Simulation summary

crystal, symmetry, system, theory, remark, result, expt.
vacancy-ordered double perovskite K2PtBr6, Fm-3m, -, GLLB-SC, -, calculated smallest valence-to-conduction band gap at the same k-point 2.213 eV, -
Ca2FeSbO6, P4/mmm, -, GGA-PBE, -, total magnetic moment per atom 0.38 μB per atom, -
GaAl2Sb3, No. 156, -, PBEsol0, -, calculated smallest valence-to-conduction band gap at the same k-point 1.530 eV, -
KNaGeF6, No. 216, -1.5% biaxial strain in the (001) plane, GGA-PBEsol, without LO-TO splitting, highest phonon wavenumber at q = 0 (without LO–TO splitting) 608 1/cm, -
gold(I) bromide, -, freestanding sheet, HSEsol, -, electron affinity χ 3.08 eV, -
Al3PAs2, No. 156, +3% shear strain between [11-20] and [0001], LDA, -, hole effective mass m_h* harmonically averaged over directions 0.294 m₀; strain energy 2.295 meV/atom; tangential stress 1.140 GPa, -
B11 TiAg, P4/nmm, at 3 GPa, EAM (force field), -, volume per atom 17.2 Å³/atom, TiAg (P4/mmm) at ambient pressure: volume 17.17 Å³/atom (diffraction)
FeNi2, No. 139, -, MACE-MPA-0 (machine-learned potential), -, volume per atom 11.3 Å³/atom, -
indium niobate, No. 115, -, optB88-vdW, -, calculated band gap 1.90 eV, -
zinc-blende GaN, F-43m, +1% biaxial strain in the (001) plane, HSE06@PBE, -, calculated smallest valence-to-conduction band gap at the same k-point 2.884 eV, "unstrained GaN (zincblende, F-43m): band gap 3.3 eV (0 K, direct)"
MgGeO3, R32, "+2.4% biaxial strain in the (0001) plane, other dimensions held", SevenNet-l3i5 (machine-learned potential), -, strain energy 14.56 meV/atom; mean in-plane stress (negative in compression) 9.182 GPa, -
Ga3Al3As2N4, No. 8, -, GGA-PBEsol, -, cell parameter a 5.878 Å; b-axis lattice constant 10.32 Å; lattice parameter c 5.497 Å; ρ_calc 4.938 g/cm^3; average nearest-neighbor distance 2.016 Å; cell angle beta (conventional cell) 90.27 degrees, -
TmCo2Ge3, No. 57, -, GGA-PBE, -, cell parameter a 12.11 Å; b-axis lattice constant 5.659 Å; lattice parameter c 5.530 Å, -
Li2Y, No. 227, -, GGA-PBE, -, volume per atom 23.8 Å³/atom, -
Ag2Cl, No. 164, -, PW91, -, density of electronic states g(E) within roughly 0.2 eV on either side of the Fermi level 0.160 states/eV per atom; Fermi velocity averaged over the Fermi surface 9.226 10⁵ m/s, -
Ba2SnTiO6, No. 225, at 5 GPa, GGA-PBEsol, -, calculated smallest valence-to-conduction band gap at the same k-point 3.184 eV, -
NbSn3Se8, No. 187, -, PBE+D3(BJ), -, enthalpy of formation -0.29 eV per atom, -
VSO5, Pnma, -, GGA-PBE, -, total magnetic moment per atom 0.14 μB per atom, -
ordered TiSi0.875Ge0.125, No. 10, +1.2% uniaxial strain along [100], GGA-PBE, doubtful, strain energy 0.142 meV/atom, -
ideal β-cristobalite germanium dioxide, No. 227, -, SevenNet-l3i5 (machine-learned potential), -, enthalpy of formation -1.50 eV per atom, "GeO2 (phase not stated): formation enthalpy -538 kJ/mol, or -1.86 eV/atom (298 K)"
NiRhCl6, No. 5, -, GGA-PBE, doubtful: it includes the strain energy of another functional's geometry, enthalpy of formation -0.64 eV per atom, -
InAlO3, R3c, -, GGA-PBEsol, -, hole effective mass m_h* harmonically averaged over directions 2.700 m₀; G_VRH 101.8 GPa; VRH-averaged elastic modulus E 257.2 GPa; elastic tensor component C11 375.9 GPa; elastic tensor component C12 155.3 GPa, -
LiNiF3, R-3, -, PBE+U, -, enthalpy of formation -2.68 eV per atom, -
rubidium hexachloroplumbate, No. 225, -, SCAN, -, enthalpy of formation -1.54 eV per atom, "formation enthalpy -1293 kJ/mol (single crystal, 298 K)"